C12H32N2O9 (C2): theory against experiment

Volume: calculated: SevenNet-0+D3(BJ) (machine-learned potential) 7.697 Å³/atom; r²SCAN+rVV10 7.78 Å³/atom; r²SCAN+D3(BJ) 7.845 Å³/atom; HSE06+D3(BJ) 8.02 Å³/atom; optB88-vdW 7.728 Å³/atom | measured: 8.25 Å³/atom (120 K, diffraction)